Computed values

| Compound | Symmetry | System | Method | Remark | Highest-frequency Γ mode without LO–TO splitting [cm⁻¹] | experiment |
|---|---|---|---|---|---|---|
| Ba2Br2HgO2 | C2/m, No. 12 | - | r2SCAN | without LO-TO splitting | 582 | - |
| B2NP | Pmc21 | - | GFN1-xTB (tight binding) | without LO-TO splitting | 922 | - |
| Cu4IrMg2Pt | I4/mmm, No. 139 | - | SevenNet-l3i5 (machine-learned potential) | without LO-TO splitting | 317 | - |
| Cu2SSe3SnZn | Cm, No. 8 | - | r2SCAN | doubtful: differences from other cells or methods may come from unequal k-meshes, smearings or other settings; without LO-TO splitting | 309 | - |
| In3Ga2As4Sb | R3m | - | BEEF-vdW | without LO-TO splitting | 239 | - |
| BiFeB2O6 | R-3 | on the lattice of YFeB2O6 | r2SCAN | without LO-TO splitting | 1275 | - |
| CS2SeY4 | P2/m, No. 10 | - | PBEsol | without LO-TO splitting | 405 | - |
| GaH5Rb2 | I4mm, No. 107 | - | HSE06 | without LO-TO splitting | 1736 | - |
| Hf5Cr | P4/mmm | - | r2SCAN | without LO-TO splitting | 187 | - |
| FNa2O2Rh | P-3m1, No. 164 | - | PBEsol | without LO-TO splitting | 511 | - |
| Nb2PdSi2 | Immm, No. 71 | +1.5% uniaxial strain along [100], other dimensions held | PBEsol | without LO-TO splitting | 479 | - |
| O12Sc6W | R-3, No. 148 | +5.4% shear strain between [1-100] and [0001] | SevenNet-0 (machine-learned potential) | without LO-TO splitting | 782 | - |
| CNbZr2 | Cmcm, No. 63 | - | r2SCAN | without LO-TO splitting | 492 | - |
| MgNbNiZn | F-43m, No. 216 | - | PBEsol | without LO-TO splitting | 302 | - |
| KS3Sn | P-1, No. 2 | -3% biaxial strain in the (001) plane | r2SCAN | without LO-TO splitting | 475 | - |
| Mg2Sc2Zr | I4/mmm, No. 139 | - | SevenNet-l3i5 (machine-learned potential) | doubtful: it relaxed to a cell whose proportions differ from the given one's by over 8%; without LO-TO splitting | 204 | - |
| Cd3Ga4Mg4Zn | P-43m, No. 215 | - | PBEsol | without LO-TO splitting | 240 | - |
| TaTiW8 | P-1, No. 2 | - | r2SCAN | without LO-TO splitting | 314 | - |
| Ca2Ga3Al | Cm | - | PBEsol | without LO-TO splitting | 291 | - |
| 2H-zinc sulfide | - | +6.75% shear strain between [1-100] and [0001] | LDA | without LO-TO splitting | 347 | unstrained ZnS (F-43m): highest zone-centre phonon = 277.5 cm⁻¹ (16 K, Raman scattering) |
| MgO6Sc2Si | I4/m, No. 87 | - | PBEsol | without LO-TO splitting | 933 | - |
| Ag2Al2Se3Te | C2, No. 5 | - | PBEsol | without LO-TO splitting | 348 | - |
| half-Heusler TiPtGe | F-43m | - | PET-OMat-S (machine-learned potential) | without LO-TO splitting | 235 | - |
| sulfur mononitride | P2_1/c, No. 14 | at 1.5 GPa | PBEsol+D4 | without LO-TO splitting | 942 | - |
| Nb3NiPd2Ti6 | Cmmm, No. 65 | - | PET-OMat-S (machine-learned potential) | without LO-TO splitting | 252 | - |
| Ga3PdRh2 | P4/mmm, No. 123 | - | HSE06 | without LO-TO splitting | 236 | - |
| AlCo3Hf2 | R-3m, No. 166 | - | PBEsol | without LO-TO splitting | 452 | - |
| BiKSe2 | R3m, No. 160 | at 1.5 GPa | PBEsol | without LO-TO splitting | 166 | - |
| silicon carbide | Imm2, No. 44 | at 16 GPa | PET-MAD-S 1.6 (machine-learned potential) | without LO-TO splitting | 992 | SiC (3C (zinc blende), F-43m) at ambient pressure: highest zone-centre phonon = 797.5 cm⁻¹ (292 K, FTIR reflectance) |
| Cd2Mg5O7 | R3m, No. 160 | - | r2SCAN | without LO-TO splitting | 690 | - |
| BiCdIS2 | C2/m, No. 12 | - | LDA | without LO-TO splitting | 293 | - |
| CdHgSe3Zn | Cc, No. 9 | +1% uniaxial strain along [010] | PET-OMat-S (machine-learned potential) | without LO-TO splitting | 192 | - |